Relaxed structures from a DFT study of interstitial Fe in GeO2 (P42/mnm)

They can include metastable forms and reference structures, such as a clean host or a free molecule. Learned potentials proposed many of the starting structures, and made any amorphous part.

A periodic cell (FeGe32O64, charge +2), relaxed in DD-RSH-CAM with forces of up to 0.18 eV/Å left:
97
Lattice="0 8.8233 -5.7402 8.8233 0 -5.7402 -8.8233 0 -5.7402" pbc="T T T"
O 0.919 8.059 -15.89
O 1.34 5.787 -14.354
O -1.314 7.474 -14.374
Ge 4.393 8.821 -14.353
O 0.848 3.656 -12.926
O -0.857 5.292 -12.921
Ge -2.162 6.624 -12.914
Ge 2.215 6.64 -12.915
O -3.509 8.002 -12.926
O 0.875 8.004 -12.931
O 5.259 7.982 -12.926
O 1.26 1.607 -11.481
O -1.353 3.069 -11.481
O 3.082 3.127 -11.481
Ge -4.375 4.393 -11.481
Ge -0.024 4.462 -11.481
Ge 4.433 4.455 -11.481
O -3.047 5.785 -11.481
O 1.349 5.805 -11.481
O 5.758 5.782 -11.481
O -5.668 7.254 -11.481
O 7.414 7.446 -11.481
O -1.338 7.499 -11.481
O 3.064 7.486 -11.481
Ge 8.559 8.802 -11.481
O 5.29 3.585 -10.052
O -0.892 0.856 -10.032
Ge -2.237 2.231 -10.046
Ge 2.171 2.383 -10.033
O -3.541 3.564 -10.041
O 0.848 3.656 -10.035
O -5.246 5.201 -10.034
O -0.858 5.292 -10.041
O 3.57 5.282 -10.036
Ge -6.57 6.473 -10.032
Ge -2.162 6.624 -10.047
Ge 2.215 6.64 -10.046
Ge 6.588 6.609 -10.024
O -3.509 8.002 -10.035
O 0.875 8.003 -10.03
O 5.259 7.982 -10.035
Ge 0.03 0.033 -8.613
O -3.086 1.383 -8.586
O 1.362 1.4 -8.644
O 5.737 1.383 -8.635
O -5.737 3.067 -8.606
O -1.344 3.071 -8.628
O 3.086 3.067 -8.615
O 7.479 3.072 -8.593
Ge -4.379 4.414 -8.595
Ge -0.019 4.443 -8.595
Ge 4.444 4.414 -8.627
Ge 8.805 4.443 -8.627
O -3.054 5.786 -8.63
O 1.34 5.787 -8.607
O 5.77 5.786 -8.592
O -5.761 7.455 -8.642
O -1.314 7.474 -8.588
O 3.063 7.455 -8.579
Ge 4.393 8.822 -8.608
O -0.835 0.875 -7.186
O 3.548 0.852 -7.192
Ge -2.162 2.249 -7.198
Ge 2.209 2.216 -7.175
Ge 6.586 2.232 -7.176
Ge -6.652 2.382 -7.188
O -3.533 3.585 -7.17
O 0.855 3.574 -7.187
O 5.282 3.564 -7.18
O 3.577 5.201 -7.187
O -5.253 5.282 -7.185
O -0.864 5.273 -7.17
Ge 2.253 6.473 -7.19
Ge -2.236 6.609 -7.197
O -5.324 0.792 -7.069
O 0.918 8.06 -7.071
Fe -6.617 0.015 -5.74
Ge 0.019 0.027 -5.74
Ge 4.406 0.006 -5.741
Ge -4.139 0.059 -5.741
O -2.992 1.415 -5.741
O 1.36 1.37 -5.741
O 5.761 1.359 -5.741
O -1.332 3.076 -5.741
O 3.075 3.051 -5.741
Ge -0.006 4.403 -5.741
O 1.343 5.728 -5.741
O -5.323 0.791 -4.413
O -0.835 0.876 -4.295
O 3.548 0.853 -4.29
Ge -2.162 2.249 -4.284
Ge 2.209 2.216 -4.306
O 0.855 3.573 -4.295
O -0.864 5.274 -4.311
Ge 0.03 0.033 -2.869
O 1.362 1.399 -2.837
O -0.892 0.856 -1.449

A periodic cell (FeGe32O64, charge +1, net moment 3 μB), relaxed in DD-RSH-CAM with forces of up to 0.11 eV/Å left:
97
Lattice="0 8.8233 -5.7402 8.8233 0 -5.7402 -8.8233 0 -5.7402" pbc="T T T"
O 0.851 7.988 -15.787
O 1.336 5.766 -14.353
Ge -0.057 4.46 -14.316
O -1.332 7.464 -14.346
O 3.039 7.476 -14.348
O 0.834 3.586 -12.914
O -0.876 5.28 -12.894
Ge -2.202 6.625 -12.935
Ge 2.177 6.616 -12.918
O -3.546 7.967 -12.903
O 0.828 7.964 -12.918
O 5.277 7.967 -12.932
O 1.353 1.373 -11.486
O -1.352 3.052 -11.486
O 3.067 3.075 -11.452
Ge -0.003 4.418 -11.473
Ge 4.42 4.434 -11.469
Ge -4.407 4.537 -11.547
O -3.064 5.81 -11.491
O 1.322 5.771 -11.476
O 3.039 7.423 -11.497
O -5.785 7.475 -11.487
O -1.374 7.469 -11.476
Ge 4.431 8.683 -11.495
Ge -0.075 8.776 -11.509
O -0.845 0.848 -10.048
Ge -2.117 2.2 -10.047
Ge 2.197 2.216 -10.048
O 0.835 3.564 -10.047
O 5.271 3.581 -10.047
O -3.532 3.657 -10.047
O -5.269 5.298 -10.048
O -0.881 5.262 -10.048
O 3.561 5.275 -10.048
Ge -6.631 6.633 -10.047
Ge -2.227 6.628 -10.048
Ge 2.184 6.61 -10.047
Ge 6.647 6.608 -10.047
O 5.343 7.895 -10.047
O -3.574 7.987 -10.048
O 0.84 8.001 -10.047
O -3.128 1.399 -8.657
Ge 0.005 0.006 -8.608
Ge 4.384 0.016 -8.615
O 1.353 1.374 -8.609
O 5.745 1.367 -8.613
O -1.351 3.052 -8.609
O 3.066 3.074 -8.643
O 7.461 3.062 -8.605
Ge -0.003 4.418 -8.622
Ge 4.42 4.434 -8.626
O -3.064 5.81 -8.604
O 1.322 5.771 -8.619
O 5.782 5.77 -8.611
O 3.04 7.423 -8.598
O -1.375 7.469 -8.62
Ge 4.43 8.682 -8.6
Ge -0.075 8.776 -8.586
Ge -4.407 4.538 -8.548
O -5.711 3.196 -8.435
O -5.271 0.832 -7.202
O -0.918 0.825 -7.202
O 3.553 0.832 -7.154
Ge -2.239 2.22 -7.182
Ge 6.584 2.22 -7.175
Ge 2.243 2.252 -7.211
O -3.524 3.619 -7.157
O 0.834 3.587 -7.181
O 5.3 3.619 -7.197
O -0.876 5.28 -7.201
O 3.577 5.339 -7.223
Ge -2.202 6.625 -7.16
Ge 2.178 6.616 -7.178
O 0.828 7.964 -7.177
Ge -6.581 2.253 -7.144
O -5.245 5.34 -7.131
O 1.227 1.348 -5.858
O 3.114 3.193 -5.919
O -1.363 3.062 -5.751
Ge -0.057 4.46 -5.779
Ge -4.44 0.016 -5.741
O -3.078 1.368 -5.742
O 5.697 1.399 -5.698
O -3.041 5.77 -5.743
O 1.336 5.767 -5.741
O -1.332 7.464 -5.749
O 3.56 0.512 -4.308
O -5.282 0.857 -4.307
O -0.829 0.892 -4.308
Ge 1.592 2.089 -4.307
Ge -2.231 2.23 -4.307
Fe 3.812 2.338 -4.305
O 0.727 3.613 -4.307
O -0.869 5.288 -4.307
O 1.227 1.348 -2.756
O -0.919 0.825 -1.412
Ge 0.005 0.005 -0.006

A periodic cell (FeGe32O64, net moment 2 μB), relaxed in DD-RSH-CAM with forces of up to 0.11 eV/Å left:
97
Lattice="0 8.8233 -5.7402 8.8233 0 -5.7402 -8.8233 0 -5.7402" pbc="T T T"
O 0.947 7.87 -15.56
O -1.361 7.449 -14.343
Ge 0.03 8.801 -14.299
O 0.861 3.706 -12.975
O -0.884 5.278 -12.921
Ge -2.191 6.603 -12.91
Ge 2.228 6.608 -12.895
O 0.864 7.948 -12.864
O -3.525 7.956 -12.918
O 5.293 7.96 -12.901
O 1.086 1.702 -11.825
O -1.357 3.05 -11.494
O 3.081 3.139 -11.515
Ge -0.021 4.434 -11.51
O -3.054 5.75 -11.484
O 1.363 5.766 -11.468
O 5.755 5.752 -11.469
O -5.755 7.41 -11.453
O -1.336 7.45 -11.483
O 7.403 7.428 -11.47
O 3.084 7.455 -11.466
Ge -4.196 8.802 -11.465
Ge 0.002 8.808 -11.47
Ge 4.41 8.819 -11.469
O -3.549 3.557 -10.051
O -0.864 5.258 -10.053
O 0.872 7.962 -10.057
O -0.926 0.844 -9.975
Ge -2.227 2.217 -10.03
Ge 2.125 2.398 -10.026
O 0.809 3.634 -10.04
O 5.27 3.558 -10.037
O -5.248 5.231 -10.041
O 3.564 5.259 -10.034
Ge -6.605 6.51 -9.984
Ge -2.16 6.59 -10.044
Ge 2.22 6.612 -10.04
Ge 6.576 6.602 -10.015
O -3.447 7.904 -10.033
O 5.262 7.979 -10.025
Ge -4.439 0.011 -8.588
O -3.088 1.375 -8.584
O 5.745 1.372 -8.625
O -5.731 3.074 -8.65
O -1.351 3.067 -8.606
O 3.052 3.072 -8.587
O 7.471 3.069 -8.607
Ge -4.375 4.412 -8.599
Ge -0.019 4.437 -8.588
Ge 4.406 4.412 -8.61
Ge 8.804 4.445 -8.632
O -7.44 5.72 -8.573
O -3.045 5.736 -8.61
O 1.36 5.744 -8.617
O 5.748 5.755 -8.598
O -5.69 7.4 -8.576
O -1.321 7.42 -8.601
O 3.083 7.446 -8.606
Ge -4.369 8.766 -8.597
Ge 0.047 8.811 -8.631
O 1.283 1.374 -8.491
O 0.899 7.954 -7.263
O -0.875 0.82 -7.151
O 3.575 0.828 -7.174
Ge -2.177 2.212 -7.178
Ge 2.198 2.18 -7.158
Ge 6.581 2.224 -7.191
Ge -6.617 2.367 -7.247
O -3.532 3.555 -7.172
O 0.847 3.583 -7.167
O 5.254 3.556 -7.176
O -5.234 5.263 -7.178
O -0.864 5.265 -7.161
O 3.555 5.256 -7.166
Ge -2.225 6.584 -7.191
Ge 2.188 6.586 -7.184
O -5.262 0.826 -7.113
Ge 8.486 0.039 -5.787
O 5.774 1.347 -5.735
O -2.999 1.362 -5.735
O 1.348 1.351 -5.73
O 3.062 3.048 -5.745
O -1.34 3.061 -5.732
Ge -4.395 4.413 -5.739
Ge 0.004 4.409 -5.736
Ge 4.42 4.411 -5.745
O 1.34 5.761 -5.727
Fe -6.87 0.231 -5.359
O -5.123 0.696 -4.328
O -0.846 0.835 -4.3
O 3.562 0.851 -4.3
Ge -2.184 2.218 -4.29
Ge 2.196 2.2 -4.33
O 0.854 3.58 -4.311
O -0.865 5.274 -4.307
O 1.363 1.392 -2.92
O -0.988 0.801 -1.531

A periodic cell (FeGe32O64, charge +1, net moment 1 μB), relaxed in DD-RSH-CAM with forces of up to 0.12 eV/Å left:
97
Lattice="0 8.8233 -5.7402 8.8233 0 -5.7402 -8.8233 0 -5.7402" pbc="T T T"
O 0.916 8.042 -15.853
O -1.308 7.462 -14.378
O 1.322 5.772 -14.343
O -3.475 8 -12.992
O 0.849 3.619 -12.922
O -0.854 5.278 -12.911
Ge -2.161 6.61 -12.931
Ge 2.218 6.641 -12.914
O 0.863 7.996 -12.923
O 5.249 7.993 -12.92
O 1.352 1.503 -11.481
O -1.341 3.063 -11.481
O 3.077 3.121 -11.481
Ge -4.391 4.407 -11.481
Ge -0.001 4.439 -11.481
Ge 4.416 4.442 -11.481
O -3.06 5.804 -11.481
O 1.354 5.794 -11.481
O 5.748 5.786 -11.481
O -5.747 7.125 -11.481
O -1.361 7.501 -11.481
O 3.062 7.482 -11.481
O 7.433 7.457 -11.481
Ge -3.992 8.802 -11.481
Ge 8.661 8.796 -11.481
Ge -2.222 2.223 -10.054
O -3.539 3.571 -10.053
O -0.854 5.278 -10.051
O -0.868 0.857 -10.048
Ge 2.208 2.347 -9.996
O 0.849 3.62 -10.039
O 5.277 3.576 -10.043
O -5.257 5.208 -10.03
O 3.566 5.281 -10.038
Ge -6.627 6.459 -10.032
Ge -2.161 6.61 -10.031
Ge 2.218 6.641 -10.047
Ge 6.589 6.619 -10.031
O -3.475 7.999 -9.969
O 0.863 7.996 -10.039
O 5.249 7.993 -10.041
O -5.782 3.128 -8.651
Ge 0.027 0.031 -8.616
Ge 4.363 0.04 -8.588
O -3.061 1.388 -8.616
O 1.314 1.421 -8.601
O 5.763 1.388 -8.606
O -1.344 3.075 -8.633
O 3.042 3.128 -8.571
O 7.48 3.075 -8.589
Ge -4.39 4.415 -8.606
Ge -0.025 4.426 -8.6
Ge 4.433 4.415 -8.616
Ge 8.799 4.426 -8.622
O -3.058 5.778 -8.621
O 1.322 5.772 -8.619
O 5.766 5.778 -8.6
O -5.775 7.449 -8.637
O 3.049 7.449 -8.585
O -1.308 7.462 -8.584
O -5.341 0.956 -7.316
O -0.856 0.864 -7.184
O 3.537 0.868 -7.154
Ge -2.169 2.249 -7.21
Ge 2.184 2.231 -7.164
Ge 6.602 2.223 -7.168
Ge -6.615 2.347 -7.226
O -3.546 3.576 -7.178
O 0.824 3.571 -7.181
O 5.285 3.571 -7.169
O 3.567 5.208 -7.191
O -5.257 5.281 -7.184
O -0.892 5.264 -7.183
Ge 2.197 6.459 -7.189
Ge -2.235 6.619 -7.19
O 0.917 8.042 -7.108
Ge 0.006 0.026 -5.741
Ge 4.403 0.015 -5.74
Fe -6.258 0.066 -5.74
O -2.977 1.419 -5.741
O 1.332 1.378 -5.741
O 5.769 1.361 -5.741
O -1.351 3.078 -5.741
O 3.047 3.071 -5.741
Ge -0.046 4.402 -5.741
O 1.264 5.694 -5.741
O -0.856 0.864 -4.298
O 3.537 0.869 -4.328
Ge -2.169 2.249 -4.271
Ge 2.184 2.231 -4.318
O 0.824 3.571 -4.301
O -0.892 5.264 -4.299
O -5.341 0.956 -4.166
Ge 0.027 0.031 -2.865
Ge 4.363 0.04 -2.894
O 1.314 1.421 -2.881
O -0.868 0.857 -1.433

A periodic cell (FeGe32O64, charge +2, net moment 2 μB), relaxed in DD-RSH-CAM with forces of up to 0.12 eV/Å left:
97
Lattice="0 8.8233 -5.7402 8.8233 0 -5.7402 -8.8233 0 -5.7402" pbc="T T T"
O 0.85 8.007 -15.857
O -1.34 7.457 -14.361
O 1.332 5.762 -14.341
Ge 4.396 8.82 -14.347
O 0.839 3.637 -12.918
O -0.865 5.278 -12.913
Ge -2.175 6.609 -12.905
Ge 2.209 6.629 -12.908
O -3.516 7.983 -12.914
O 0.864 7.985 -12.924
O 5.244 7.964 -12.921
O 1.269 1.583 -11.476
O -1.361 3.059 -11.475
O 3.073 3.118 -11.474
Ge -0.031 4.45 -11.474
Ge 4.426 4.44 -11.474
O -3.056 5.767 -11.474
O 1.345 5.789 -11.475
O 5.744 5.76 -11.474
O -5.687 7.244 -11.472
O 7.379 7.424 -11.474
O -1.346 7.484 -11.474
O 3.055 7.474 -11.474
Ge 4.397 8.817 -11.474
Ge 8.531 8.762 -11.476
O -0.9 0.843 -10.034
Ge -2.241 2.217 -10.042
Ge 2.175 2.379 -10.018
O -3.551 3.548 -10.035
O 0.84 3.635 -10.031
O 5.28 3.566 -10.044
O -5.255 5.189 -10.03
O -0.865 5.278 -10.035
O 3.563 5.269 -10.028
Ge -6.588 6.443 -10.017
Ge -2.175 6.609 -10.044
Ge 2.208 6.628 -10.041
Ge 6.569 6.588 -10.013
O -3.516 7.983 -10.033
O 0.863 7.984 -10.025
O 5.243 7.964 -10.025
Ge 0.014 0.007 -8.61
O -3.076 1.369 -8.587
O 1.364 1.379 -8.644
O 5.749 1.369 -8.62
O -5.748 3.063 -8.607
O -1.349 3.062 -8.625
O 3.074 3.065 -8.6
O 7.475 3.063 -8.584
Ge -4.386 4.399 -8.589
Ge -0.029 4.426 -8.59
Ge 4.436 4.4 -8.618
Ge 8.793 4.427 -8.619
O -3.067 5.763 -8.625
O 1.333 5.761 -8.609
O 5.756 5.764 -8.583
O -5.778 7.447 -8.643
O 3.044 7.448 -8.565
O -1.342 7.457 -8.589
Ge 4.394 8.819 -8.598
O 3.544 0.842 -7.183
O -0.836 0.863 -7.183
Ge -2.162 2.238 -7.196
Ge 2.199 2.199 -7.166
Ge 6.582 2.218 -7.166
Ge -6.651 2.382 -7.19
O 5.272 3.549 -7.173
O -3.543 3.566 -7.164
O 0.844 3.558 -7.18
O 3.568 5.191 -7.178
O -5.261 5.268 -7.18
O -0.873 5.26 -7.165
Ge 2.233 6.447 -7.192
Ge -2.253 6.588 -7.195
O -5.267 0.82 -7.091
O 0.843 8 -7.096
Fe -6.62 0.002 -5.734
Ge 0.011 0.01 -5.735
Ge -4.123 0.065 -5.733
O 5.754 1.343 -5.734
O -2.972 1.403 -5.734
O 1.352 1.352 -5.734
O 3.064 3.038 -5.733
O -1.336 3.067 -5.734
Ge -0.018 4.386 -5.734
Ge 4.438 4.376 -5.734
O 1.335 5.71 -5.734
O -5.259 0.825 -4.371
O 3.543 0.841 -4.283
O -0.837 0.863 -4.287
Ge -2.162 2.239 -4.272
Ge 2.199 2.198 -4.301
O 0.845 3.558 -4.287
O -0.873 5.261 -4.304
Ge 0.011 0.006 -2.861
O 1.363 1.379 -2.825
O -0.901 0.843 -1.435

A periodic cell (FeGe32O64, charge +2, net moment 4 μB), relaxed in DD-RSH-CAM with forces of up to 0.11 eV/Å left:
97
Lattice="0 8.8233 -5.7402 8.8233 0 -5.7402 -8.8233 0 -5.7402" pbc="T T T"
O 0.843 8.012 -15.85
O -1.331 7.471 -14.365
O 1.352 5.772 -14.346
O 0.857 3.658 -12.927
O -0.846 5.295 -12.92
Ge -2.158 6.62 -12.91
Ge 2.228 6.644 -12.915
O -3.496 7.993 -12.916
O 0.881 7.997 -12.93
O 5.26 7.977 -12.93
O 1.278 1.625 -11.481
O -1.342 3.074 -11.481
O 3.091 3.134 -11.481
Ge -4.363 4.383 -11.481
Ge -0.014 4.467 -11.481
Ge 4.444 4.455 -11.481
O -3.038 5.775 -11.481
O 1.365 5.803 -11.48
O 5.76 5.772 -11.481
O -5.674 7.22 -11.481
O 7.386 7.435 -11.481
O -1.33 7.498 -11.481
O 3.074 7.489 -11.481
Ge 8.532 8.768 -11.481
O 5.302 3.578 -10.051
Ge -2.157 6.62 -10.051
O -0.886 0.86 -10.04
Ge -2.221 2.229 -10.049
Ge 2.186 2.407 -10.022
O -3.531 3.557 -10.042
O 0.856 3.658 -10.035
O -5.235 5.192 -10.034
O -0.846 5.295 -10.042
O 3.583 5.281 -10.035
Ge -6.565 6.443 -10.021
Ge 2.229 6.644 -10.046
Ge 6.584 6.6 -10.018
O -3.495 7.993 -10.045
O 0.881 7.997 -10.031
O 5.26 7.976 -10.032
O 1.383 1.392 -8.653
O -5.76 7.458 -8.652
Ge -4.408 0.012 -8.606
Ge 0.026 0.017 -8.615
O -3.049 1.382 -8.593
O -5.729 3.077 -8.614
O -1.328 3.08 -8.633
O 3.094 3.077 -8.607
O 7.496 3.081 -8.589
Ge -4.365 4.409 -8.595
Ge -0.012 4.443 -8.594
Ge 4.459 4.409 -8.627
Ge 8.811 4.444 -8.627
O -3.05 5.774 -8.634
O 1.351 5.772 -8.616
O 5.774 5.774 -8.588
O -1.331 7.471 -8.597
O 3.064 7.458 -8.569
O -0.815 0.879 -7.189
O 3.563 0.856 -7.192
Ge 2.217 2.21 -7.174
Ge 6.603 2.229 -7.173
Ge -2.136 2.258 -7.205
Ge -6.638 2.407 -7.2
O -3.522 3.578 -7.17
O 0.862 3.569 -7.188
O 5.293 3.557 -7.179
O 3.588 5.192 -7.188
O -5.241 5.281 -7.187
O -0.856 5.276 -7.171
Ge 2.259 6.442 -7.201
Ge -2.239 6.6 -7.204
O -5.224 0.836 -7.107
O 0.842 8.012 -7.111
Fe -6.605 0.013 -5.741
Ge 0.03 0.022 -5.74
Ge 4.415 0.008 -5.74
Ge -4.082 0.093 -5.74
O -2.939 1.425 -5.74
O 1.371 1.362 -5.741
O 5.772 1.357 -5.741
O 3.082 3.05 -5.74
O -1.314 3.085 -5.741
Ge 0.003 4.4 -5.741
O 1.349 5.714 -5.741
O -5.224 0.836 -4.375
O -0.815 0.879 -4.292
O 3.563 0.856 -4.29
Ge 2.216 2.21 -4.308
Ge -2.136 2.258 -4.275
O 0.862 3.569 -4.293
O -0.856 5.276 -4.31
Ge -4.408 0.011 -2.876
Ge 0.026 0.017 -2.866
O -3.05 1.381 -2.888
O 1.383 1.392 -2.828
O -0.886 0.86 -1.441

A periodic cell (FeGe32O64, charge +1, net moment 1 μB), relaxed in DD-RSH-CAM with forces of up to 0.21 eV/Å left:
97
Lattice="0 8.8233 -5.7402 8.8233 0 -5.7402 -8.8233 0 -5.7402" pbc="T T T"
O 0.935 7.883 -15.635
O -1.349 7.45 -14.341
Ge 0.051 8.801 -14.322
Ge 4.386 8.813 -14.349
O 0.85 3.636 -12.923
O -0.872 5.269 -12.904
Ge -2.187 6.617 -12.899
Ge 2.229 6.612 -12.898
O -3.539 7.987 -12.91
O 0.878 7.973 -12.886
O 5.27 7.978 -12.919
O 1.34 1.724 -11.474
O -1.348 3.038 -11.474
O 3.149 3.149 -11.473
Ge -0.018 4.437 -11.474
O -3.07 5.777 -11.474
O 1.364 5.774 -11.474
O 5.762 5.76 -11.474
O -5.75 7.341 -11.474
O 7.389 7.422 -11.474
O -1.352 7.48 -11.475
O 3.081 7.462 -11.474
Fe -6.966 8.781 -11.475
Ge 4.407 8.813 -11.474
Ge 2.229 6.612 -10.05
O 0.877 7.973 -10.063
O -0.938 0.839 -9.962
Ge -2.248 2.23 -10.026
Ge 2.219 2.382 -10.024
O -3.554 3.564 -10.044
O 0.848 3.636 -10.025
O 5.307 3.578 -10.031
O -5.261 5.221 -10.033
O -0.873 5.269 -10.044
O 3.589 5.27 -10.033
Ge -6.615 6.495 -9.988
Ge -2.188 6.618 -10.049
Ge 6.581 6.59 -10.007
O -3.538 7.986 -10.039
O 5.27 7.977 -10.029
O -3.103 1.38 -8.578
O 1.362 1.394 -8.631
O 5.721 1.38 -8.63
O -5.731 3.071 -8.613
O -1.353 3.062 -8.615
O 3.092 3.071 -8.595
O 7.472 3.063 -8.593
Ge -4.385 4.415 -8.593
Ge -0.019 4.425 -8.6
Ge 4.438 4.415 -8.614
Ge 8.805 4.425 -8.608
O -7.452 5.714 -8.564
O 1.371 5.714 -8.644
O -3.066 5.768 -8.626
O 5.758 5.768 -8.582
O -5.721 7.419 -8.593
O 3.101 7.42 -8.613
O -1.35 7.451 -8.608
Ge 0.051 8.801 -8.627
Ge 4.387 8.812 -8.6
O 0.933 7.883 -7.312
O -0.836 0.848 -7.175
O 3.551 0.844 -7.174
Ge -2.175 2.22 -7.183
Ge 2.196 2.2 -7.17
Ge 6.575 2.231 -7.183
Ge -6.604 2.381 -7.182
O -3.517 3.578 -7.176
O 0.848 3.562 -7.177
O 5.27 3.564 -7.164
O 3.563 5.221 -7.176
O -5.234 5.269 -7.174
O -0.864 5.263 -7.172
Ge 2.207 6.493 -7.22
Ge -2.242 6.59 -7.201
O -5.327 0.8 -7.1
Ge -4.245 0.041 -5.734
Ge 0.012 0.004 -5.735
Ge 8.412 0.034 -5.735
O 5.774 1.339 -5.734
O -3.019 1.382 -5.734
O 1.353 1.361 -5.734
O 3.062 3.044 -5.734
O -1.335 3.054 -5.734
Ge -4.366 4.439 -5.734
Ge -0.002 4.399 -5.734
Ge 4.415 4.4 -5.734
O 1.341 5.72 -5.734
O -5.326 0.8 -4.366
O -0.836 0.848 -4.294
O 3.551 0.844 -4.293
Ge -2.175 2.22 -4.285
Ge 2.196 2.2 -4.298
O 0.848 3.562 -4.291
O -0.864 5.263 -4.297
O 1.363 1.394 -2.837
O -0.939 0.84 -1.507

A periodic cell (FeGe32O64, charge +3, net moment 3 μB), relaxed in DD-RSH-CAM with forces of up to 0.17 eV/Å left:
97
Lattice="0 8.8233 -5.7402 8.8233 0 -5.7402 -8.8233 0 -5.7402" pbc="T T T"
O 0.907 8.075 -15.91
O -1.314 7.476 -14.38
O 1.332 5.778 -14.347
O 0.834 3.641 -12.919
O -0.853 5.291 -12.922
Ge -2.152 6.62 -12.917
Ge 2.211 6.646 -12.911
O -3.5 7.989 -12.93
O 0.873 8.009 -12.939
O 5.256 7.973 -12.925
O 1.301 1.548 -11.486
O -1.36 3.07 -11.481
O 3.074 3.124 -11.479
Ge -4.364 4.389 -11.48
Ge -0.035 4.468 -11.481
Ge 4.435 4.462 -11.48
O -3.039 5.787 -11.481
O 1.347 5.803 -11.482
O 5.753 5.775 -11.481
O -5.698 7.308 -11.476
O 7.392 7.426 -11.481
O -1.337 7.503 -11.481
O 3.06 7.489 -11.481
Ge 8.482 8.792 -11.481
O 5.285 3.582 -10.053
Ge 2.21 6.645 -10.052
O -0.899 0.868 -10.032
Ge -2.248 2.237 -10.045
Ge 2.178 2.427 -10.012
O -3.547 3.566 -10.04
O 0.834 3.64 -10.044
O -5.234 5.215 -10.042
O -0.853 5.29 -10.041
O 3.566 5.283 -10.034
Ge -6.576 6.433 -10.014
Ge -2.152 6.619 -10.044
Ge 6.579 6.596 -10.019
O -3.499 7.989 -10.031
O 0.872 8.008 -10.024
O 5.254 7.973 -10.034
O 1.375 1.403 -8.655
O -5.772 7.454 -8.653
Ge 0.019 0.043 -8.609
O -3.086 1.381 -8.582
O 5.74 1.381 -8.638
O -5.73 3.079 -8.615
O -1.347 3.077 -8.632
O 3.093 3.08 -8.605
O 7.476 3.077 -8.59
Ge -4.37 4.419 -8.591
Ge -0.03 4.436 -8.592
Ge 4.454 4.42 -8.63
Ge 8.794 4.437 -8.63
O -3.053 5.779 -8.631
O 1.332 5.777 -8.616
O 5.771 5.78 -8.59
O -1.315 7.476 -8.584
O 3.049 7.453 -8.567
Ge -4.417 8.814 -8.607
Ge 4.404 8.813 -8.611
O 3.552 0.848 -7.197
O -0.831 0.884 -7.187
Ge 2.213 2.211 -7.171
Ge 6.576 2.237 -7.176
Ge -2.156 2.261 -7.202
Ge -6.646 2.424 -7.208
O -3.539 3.581 -7.167
O 0.858 3.574 -7.188
O 5.277 3.566 -7.18
O 3.59 5.217 -7.178
O -5.258 5.282 -7.187
O -0.861 5.275 -7.168
Ge 2.246 6.43 -7.208
Ge -2.244 6.595 -7.203
O -5.307 0.782 -7.051
O 0.899 8.073 -7.058
Fe -6.611 0.015 -5.74
Ge 0.022 0.03 -5.742
Ge 4.402 0.003 -5.74
Ge -4.059 0.064 -5.741
O -2.969 1.43 -5.741
O 1.364 1.368 -5.741
O 5.761 1.353 -5.74
O -1.329 3.082 -5.741
O 3.076 3.053 -5.74
Ge -0.011 4.394 -5.741
O 1.349 5.732 -5.742
O -5.299 0.783 -4.423
O 3.551 0.847 -4.282
O -0.832 0.884 -4.296
Ge 2.213 2.211 -4.31
Ge -2.156 2.261 -4.28
O 0.858 3.574 -4.295
O -0.861 5.275 -4.314
Ge 0.017 0.043 -2.874
O 1.373 1.402 -2.828
O -0.9 0.868 -1.45

A periodic cell (FeGe32O64, charge +4, net moment 4 μB), relaxed in HSE06 with forces of up to 0.24 eV/Å left:
97
Lattice="0 8.8233 -5.7402 8.8233 0 -5.7402 -8.8233 0 -5.7402" pbc="T T T"
O 0.922 8.068 -15.915
O -1.307 7.461 -14.376
O 1.301 5.765 -14.326
Ge 4.404 8.786 -14.328
O 0.829 3.611 -12.907
O -0.868 5.267 -12.915
Ge -2.152 6.604 -12.909
Ge 2.197 6.632 -12.895
O -3.509 7.972 -12.927
O 0.869 8 -12.93
O 5.258 7.951 -12.916
O 1.29 1.484 -11.474
O -1.36 3.045 -11.474
O 3.061 3.089 -11.474
Ge -4.367 4.377 -11.474
Ge -0.049 4.449 -11.474
Ge 4.422 4.452 -11.474
O -3.056 5.781 -11.474
O 1.325 5.786 -11.474
O 5.738 5.757 -11.474
O -5.706 7.343 -11.474
O -1.346 7.5 -11.474
O 3.058 7.472 -11.474
Ge 4.394 8.807 -11.474
Ge 8.443 8.776 -11.475
Ge 2.197 6.632 -10.053
O -0.907 0.854 -10.021
Ge -2.264 2.222 -10.04
Ge 2.184 2.423 -9.983
O -3.548 3.56 -10.033
O 0.829 3.611 -10.041
O 5.279 3.569 -10.049
O -5.245 5.216 -10.042
O -0.868 5.267 -10.033
O 3.541 5.261 -10.026
Ge -6.601 6.404 -9.983
Ge -2.152 6.604 -10.04
Ge 6.572 6.568 -10.01
O -3.509 7.972 -10.021
O 0.869 7.999 -10.018
O 5.258 7.951 -10.032
Ge 0.003 0.04 -8.588
O -3.109 1.365 -8.573
O 1.37 1.387 -8.649
O 5.715 1.365 -8.635
O -5.718 3.062 -8.623
O -1.351 3.058 -8.631
O 3.105 3.062 -8.586
O 7.473 3.058 -8.577
Ge -4.371 4.413 -8.585
Ge -0.045 4.414 -8.585
Ge 4.452 4.413 -8.623
Ge 8.779 4.414 -8.623
O -3.066 5.768 -8.631
O 1.302 5.764 -8.622
O 5.758 5.768 -8.577
O -5.785 7.44 -8.648
O 3.038 7.44 -8.559
O -1.308 7.462 -8.573
Ge 4.404 8.786 -8.621
O 3.538 0.827 -7.19
O -0.851 0.876 -7.176
Ge 2.21 2.195 -7.155
Ge 6.56 2.222 -7.168
Ge -2.165 2.258 -7.198
Ge -6.638 2.423 -7.225
O -3.544 3.569 -7.159
O 0.867 3.565 -7.182
O 5.276 3.559 -7.175
O 3.579 5.216 -7.167
O -5.283 5.261 -7.183
O -0.872 5.258 -7.159
Ge 2.223 6.403 -7.225
Ge -2.251 6.568 -7.198
O -5.338 0.759 -7.033
O 0.921 8.068 -7.032
Fe -6.62 0.002 -5.734
Ge 0.013 0.019 -5.734
Ge -4.036 0.051 -5.734
O 5.753 1.327 -5.734
O -2.991 1.438 -5.734
O 1.349 1.355 -5.734
O 3.083 3.04 -5.734
O -1.331 3.069 -5.734
Ge -0.015 4.374 -5.734
O 1.346 5.738 -5.734
O -1.425 7.388 -5.734
O -5.337 0.758 -4.435
O 3.538 0.827 -4.278
O -0.851 0.876 -4.292
Ge 2.21 2.195 -4.313
Ge -2.165 2.258 -4.27
O 0.867 3.565 -4.285
O -0.872 5.258 -4.309
Ge 0.003 0.04 -2.881
O 1.369 1.387 -2.82
O -0.907 0.855 -1.447
